DFT results

crystal; symmetry; system; lab value; theory; volume [Å³/atom]
Y2CuZnAs2O2; P-4m2; +2.4% biaxial strain in the (110) plane; -; MACE-MPA-0 (machine-learned potential); 17.2
Na5LiTePo2; Imm2, no. 44; -; -; DFT (r2SCAN); 32.3
HfAuCuIn; F-43m, no. 216; -; -; PET-OMAD-S (machine-learned potential); 17.4
Ca2Mg2AsS2Cl; Imm2, no. 44; -; -; DFT (LDA); 21.0
Ga5As4Bi; Imm2; -; -; DFT-PBEsol; 24.3
Zn2SiO4; I-42d, no. 122; P = 9 GPa; Zn2SiO4 (R-3) at ambient pressure: volume = 12.46 Å³/atom (diffraction); SCAN+rVV10; 10.7
LuAlSi2; P-3m1, no. 164; -; -; SG4; 18.3
PbSnS2; R-3m, no. 166; (0001) biaxial strain, ε = +0.5%; -; DFT-PBEsol; 24.8